Computed values

Cs2NaNF6 in Fm-3m, at 9 GPa / HSE06 / volume: 13.7 Å³/atom
Ga₃AlBSb₅ in #160, +1% biaxial strain in the (0001) plane / HSE06 / volume: 27.2 Å³/atom
PdTe2 in P-3m1 / MACE-MPA-0 (machine-learned potential) / volume: 25.4 Å³/atom [observed: volume 23.90 Å³/atom (113 K, diffraction)]
CuAuSn in I4/mmm, +2% biaxial strain in the (001) plane / LDA / volume: 17.6 Å³/atom
CoGaGe in #129, +1.2% biaxial strain in the (001) plane / LDA (remark: doubtful) / volume: 13.9 Å³/atom
NiAs-type PdSb / WC / volume: 20.3 Å³/atom [observed: volume 20.10 Å³/atom (diffraction)]
C₁₂H₁₆Cl₄N₂O₆Pt in #2 / r2SCAN+D3(BJ) / volume: 10.9 Å³/atom [observed: volume 11.36 Å³/atom (173 K, diffraction)]
Ta₄Au in #69 / EAM (force field) (remark: doubtful: it relaxed to a cell whose proportions differ from the given one's by over 8%) / volume: 18.2 Å³/atom